DFT results

MgZn3O4 (#8) was studied in rigid-ion Morse (force field), where its volume equals 11.7 Å³ per atom.
Within rev-vdW-DF2, 2H-copper scandium oxide is found to have a volume of 12.9 Å³ per atom. In experiments on it, the volume is 12.79 Å³/atom (250 K, diffraction).
Within rigid-ion Morse (force field), MgZnO2 (P3m1) (P3m1 order with 50% unlike pairs) is found to have a volume of 11.8 Å³ per atom.
Within DFT-r2SCAN, Cu2ScAlO4 (#164) is found to have a volume of 11.3 Å³ per atom.
β-Si3N4 (P63/m) (-3% uniaxial strain along [1-100]) was studied in DFT-r2SCAN, where its volume equals 10.3 Å³ per atom. As measured, unstrained Si3N4 (P63/m) has a volume of 10.40 Å³/atom (295 K, diffraction).
In4GaAsSb4 (R3m) was studied in DFT-PBE, where its volume equals 33.8 Å³ per atom.
Within DFT-PBE, BaCuRuAs2 (I-4m2) (+1.5% biaxial strain in the (001) plane) is found to have a volume of 22.0 Å³ per atom.
HgZnTe2 (R3m) was studied in DFT-r2SCAN, where its volume equals 31.8 Å³ per atom.
Within DFT-PBE, cubic cesium antimonide (biaxially strained by +2.4% in the (110) plane) is found to have a volume of 52.8 Å³ per atom.
zinc-blende gallium phosphide (biaxially strained by +0.8% in the (001) plane) was studied in MACE-MPA-0 (machine-learned potential), where its volume equals 21.0 Å³ per atom. As measured, unstrained GaP (F-43m) has a volume of 20.24 Å³/atom (diffraction).
InGaSbAs (R3m) was studied in DFT-PBE, where its volume equals 30.1 Å³ per atom.
Mo3InTe3 (#176) (biaxially strained by +3% in the (0001) plane) was studied in DFT-r2SCAN, where its volume equals 27.7 Å³ per atom.
Within DFT-PBEsol, Cd3MnTe4 (#25) (biaxially strained by +3% in the (001) plane) is found to have a volume of 33.4 Å³ per atom.
fluorite-type cobalt disilicide (#225) (biaxially strained by +1.6% in the (001) plane) was studied in DFT-PBEsol, where its volume equals 12.7 Å³ per atom. Measurements on unstrained CoSi2 (Fm-3m) find a volume of 12.87 Å³/atom (diffraction).
Mg2BeZn3Te6 (#156) was studied in DFT-PBEsol, where its volume equals 28.7 Å³ per atom.
GeC5 (#156) (biaxially strained by +1.2% in the (0001) plane) was studied in DFT-PBEsol, where its volume equals 7.8 Å³ per atom.
LaAgO2 (#194) (10 GPa) was studied in BLYP, where its volume equals 18.6 Å³ per atom.
CoAgSn2 (#31) was studied in DFT-PBEsol, where its volume equals 18.8 Å³ per atom.
BiSe3 (P4/mmm) was studied in DFT-PBEsol, where its volume equals 25.2 Å³ per atom.
SnMgTe2 (R-3m) (at 3 GPa) was studied in DFT-PBEsol, where its volume equals 27.2 Å³ per atom.
NiAg (#221) was studied in DFT-PBEsol, where its volume equals 13.5 Å³ per atom.
TiTa2NbCo8 (R3m) (+0.8% uniaxial strain along [0001]) was studied in MACE-MPA-0 (machine-learned potential), where its volume equals 12.7 Å³ per atom.
SrCaTi2O6 (#225) was studied in DFT-PBE, where its volume equals 12.0 Å³ per atom.
Nb3MoO8 (#65) (biaxially strained by -1% in the (100) plane) was studied in SevenNet-0 (machine-learned potential), where its volume equals 12.3 Å³ per atom.
Within WC, CsPbBr2Cl (P4/mmm) (+0.8% biaxial strain in the (100) plane) is found to have a volume of 39.9 Å³ per atom.
Within DFT (LDA), Ta3B2Si (P-3m1) (+1.6% uniaxial strain along [0001]) is found to have a volume of 13.3 Å³ per atom.
K2LiOs2O6 (R-3) was studied in SevenNet-l3i5 (machine-learned potential), where its volume equals 14.1 Å³ per atom.
Within DFT-PBEsol, gallium antimonide (#119) (-0.75% strain applied along the [110] axis) is found to have a volume of 22.7 Å³ per atom.
Within DFT-PBE, Y4HfZrSi2O14 (#8) is found to have a volume of 14.9 Å³ per atom.
Within DFT-r2SCAN, InSc2Al3N6 (#38) is found to have a volume of 10.2 Å³ per atom.
Pb2SrCl6 (#139) was studied in DFT-r2SCAN, where its volume equals 32.8 Å³ per atom.
Heusler MnCo2Sb (#225) was studied in DFT-PBE, where its volume equals 13.6 Å³ per atom.